Simulation summary

Within r2SCAN+rVV10, orthorhombic copper metagermanate in No. 51 is found to have a band-gap shift per unit pressure of -37.9 meV/GPa, a calculated hydrostatic deformation potential of the gap (dE_g/dlnV) of 1.83 eV, a calculated volume deformation potential of the minimum direct band gap of 0.27 eV, a d ln M/d ln V of -0.01 and a bulk modulus of elasticity of 48.2 GPa. In experiments on it, the bulk modulus is 40 GPa (energy-dispersive synchrotron X-ray diffraction).

the Ba-In-Bi compound Ba<sub>2</sub>In<sub>3</sub>Bi<sub>2</sub> in No. 12 was studied in r2SCAN+rVV10, where its elastic constant C<sub>44</sub> equals 13.9 GPa, its elastic constant C<sub>55</sub> equals 5.2 GPa, its elastic constant C<sub>66</sub> equals 19.5 GPa, its elastic constant C<sub>15</sub> equals -2.6 GPa, its elastic constant C<sub>25</sub> equals 6.6 GPa and its elastic constant C<sub>35</sub> equals -3.1 GPa.

Within DFT-r2SCAN, the Pd-Pt-Bi compound Pd<sub>4</sub>PtBi<sub>2</sub> in No. 12 is found to have a Bi 6p orbital occupancy per atom of 3.0 and a centre of gravity of the occupied Bi 6p states with respect to the Fermi energy of -4.14 eV.

the Ba-Ag-Sn compound BaAg<sub>6</sub>Sn<sub>4</sub> in No. 187 was studied in DFT-r2SCAN, where its ratio of absorption cross-section to particle volume for a small sphere suspended in water at wavelengths of 400 to 700 nm equals 21 μm²/μm³ and its ratio of absorption cross-section to particle volume for a small sphere suspended in water at wavelengths of 700 to 1350 nm equals 3.6 μm²/μm³.

La<sub>3</sub>BiO (lanthanum bismuth oxide) in No. 221 was studied in r2SCAN+rVV10, where its DOS at the Fermi level (SOC included) equals 1.01 per eV per atom.

the Ti-Ir-Pd-Al compound Ti<sub>2</sub>IrPdAl<sub>2</sub> in No. 187 was studied in DFT-r2SCAN, where its Ti 3d orbital occupancy per atom equals 2.9, its centre of gravity of the occupied Ti 3d states with respect to the Fermi energy equals -1.95 eV, its Ir 5d orbital occupancy per atom equals 8.1, its centre of gravity of the occupied Ir 5d states with respect to the Fermi energy equals -3.36 eV, its Pd 4d orbital occupancy per atom equals 9.3 and its centre of gravity of the occupied Pd 4d states with respect to the Fermi energy equals -4.05 eV.

Within DFT-r2SCAN, Ca<sub>2</sub>Ir<sub>4</sub>AlGe<sub>3</sub> (calcium iridium aluminum germanide) in No. 115 is found to have a CIELAB lightness of 77, a CIE a* of 5, a b* coordinate in CIELAB colour space of 0.00 and a CIELAB chroma of 5.

Ti<sub>2</sub>Ge<sub>3</sub>Si in No. 20 was studied in DFT-r2SCAN, where its ρλ along the worst axis equals 16.3 ×10⁻¹⁶ Ω m².

MgLiPS<sub>4</sub> in No. 82 was studied in DFT-HSE06, where its calculated smallest valence-to-conduction band separation at the same k-point equals 4.08 eV and its calculated E<sub>gap</sub> with SO coupling equals 3.86 eV.

Within DFT-r2SCAN, Y<sub>3</sub>BiRu<sub>4</sub>O<sub>14</sub> (yttrium bismuth ruthenium oxide) in No. 166 is found to have a net magnetic moment μ of 0.00 μB per atom.

Cs<sub>2</sub>BiPaO<sub>6</sub> (cesium bismuth protactinium oxide) in No. 225 was studied in DFT-r2SCAN, where its V<sub>zz</sub>(Cs) equals 0.00 ×10²¹ V/m², its V<sub>zz</sub>(Bi) equals 0.00 ×10²¹ V/m², its V<sub>zz</sub>(Pa) equals 0.00 ×10²¹ V/m², its V<sub>zz</sub>(O) equals 11.3 ×10²¹ V/m², its asymmetry parameter of the electric field gradient at O equals 0.00 and its magnitude of the O quadrupole coupling constant equals 6.97 MHz.

Within DFT-r2SCAN, the Nb-Ni-Ir compound Nb<sub>2</sub>NiIr<sub>5</sub> in No. 38 is found to have an electronic DOS at the Fermi energy of 0.51 per eV per atom.

Within DFT-r2SCAN, V2Mn3 in I4/mmm is found to have a B<sub>0</sub> of 97 GPa.

Cu<sub>2</sub>VTe<sub>3</sub> (copper vanadium telluride) in No. 11 was studied in r2SCAN+rVV10, where its V spin moment magnitude (with SOC) equals 1.74 Bohr magnetons.

C<sub>6</sub>H<sub>8</sub>BaO<sub>10</sub>S<sub>2</sub> in No. 2 was studied in r2SCAN+rVV10, where its elastic constant C<sub>44</sub> equals 18.5 GPa, its elastic constant C<sub>55</sub> equals 9.9 GPa, its elastic constant C<sub>66</sub> equals 11.5 GPa, its elastic constant C<sub>14</sub> equals 0.3 GPa, its elastic constant C<sub>15</sub> equals 0.0 GPa and its elastic constant C<sub>16</sub> equals 1.0 GPa.

Ba3Pt2Zn4 in C2/m was studied in DFT-r2SCAN, where its electronic DOS at the Fermi energy equals 0.67 per eV per atom.